Calculated properties

Q: What does r2SCAN give for the (112̄2) face of Ac₅Pb₃Ge (P6₃/mcm, no. 193)?
A: The surface energy γ is 0.72 J m⁻².

Q: What does HSE06 give for SiPF₇ (P1, no. 1)?
A: The calculated E_g is 7.60 eV.

Q: What does r2SCAN give for TlCuPSe3 (P21/c)?
A: The E_f is -0.29 eV per atom.

Q: What does r2SCAN give for TaON (C2/m)?
A: The atomic volume is 13.5 Å3/atom.
When TaON (C2/m) is measured, the volume is 13.51 Å³/atom (diffraction).